Calculations on Ba1 Bi1 Br1 Mg1 [R3̄m, #166] with r2SCAN+SOC yield a volume of 36.0 Å³/atom.
Calculations on ordered HgS₀.₄Se₀.₄Te₀.₂ [R3m, #160] with DFT (LDA) yield a volume of 27.8 Å³/atom.
With optB88-vdW, we obtain for Au1 O2 Sc1 [P6₃/mmc, #194] a volume of 14.0 Å³/atom.
Calculations on Li2 Mg1 Se4 Ti1 [I4̄, #82] with DFT-PBEsol yield a volume of 24.4 Å³/atom.
Calculations on ordered Cd₀.₅Zn₀.₅Se₀.₅Te₀.₅ [P3m1, #156] (-3% biaxial strain in the (0001) plane) with DFT-PBEsol yield a volume of 26.9 Å³/atom.
Calculations on NaCl-type tin monoselenide (+1.2% uniaxial strain along [110]) with PET-OMAD-S (machine-learned potential) yield a volume of 26.3 Å³/atom. When unstrained SnSe (Fm-3m) is measured, the volume is 27.27 Å³/atom (diffraction).
With DFT-HSE06, we obtain for Mo3 Ta4 [P6/mmm, #191] a volume of 17.3 Å³/atom.
With MACE-MPA-0 (machine-learned potential), we obtain for Ba1 Ni1 Si1 [P4/nmm, #129] a volume of 28.1 Å³/atom.
With DFT (LDA), we obtain for Zn3S2Se [R3m] a volume of 19.7 Å³/atom.
With PET-OMat-S (machine-learned potential), we obtain for germanium carbide [R3̄m, #166] (-1.5% biaxial strain in the (0001) plane) a volume of 12.2 Å³/atom.
Calculations on Ba2 O6 Sc1 Ta1 [P4/mmm, #123] with DFT-HSE06 yield a volume of 14.0 Å³/atom.
With SG4, we obtain for HfZrCr2Mo2 [Imm2] a volume of 16.1 Å³/atom.
With DFT-r2SCAN, we obtain for As4 B4 In1 N1 [R3m, #160] a volume of 14.2 Å³/atom.
With HSE06+D3(BJ), we obtain for ordered AuSeBr₀.₂₅Cl₀.₇₅ [P1, #1] a volume of 25.8 Å³/atom.
Calculations on Au1 Nb1 Ti1 [P4/nmm, #129] with DFT (LDA) yield a volume of 16.4 Å³/atom.
Calculations on CsBe4P2As [P4/mmm] with PET-MAD-S 1.6 (machine-learned potential) yield a volume of 17.7 Å³/atom.
Calculations on ordered In₀.₆Ga₀.₄P₀.₈Sb₀.₂ [Cm, #8] with r2SCANh yield a volume of 24.9 Å³/atom.
Calculations on ordered Cd₀.₅Zn₀.₅S₀.₅Se₀.₅ [R3m, #160] with PET-MAD-S 1.6 (machine-learned potential) yield a volume of 24.0 Å³/atom.
With DFT-PBEsol, we obtain for Al4 Cu2 Pt1 [Cmmm, #65] a volume of 14.5 Å³/atom.
With MACE-MPA-0 (machine-learned potential), we obtain for Al1 Cu1 Hf1 Ni1 [F4̄3m, #216] a volume of 14.5 Å³/atom.
Calculations on Pb3SnS4 [R-3m] (at 2 GPa) with DFT-HSE06 yield a volume of 25.2 Å³/atom.
With DFT-PBEsol, we obtain for ordered Ca₄NPTe₀.₅Se₀.₅ [Amm2, #38] a volume of 22.8 Å³/atom.
Calculations on HfZr3Ni2 [P4mm] with DFT-PBEsol yield a volume of 17.8 Å³/atom.
Calculations on Pb1 Sn4 Te5 [R3̄m, #166] with DFT-PBEsol yield a volume of 31.5 Å³/atom.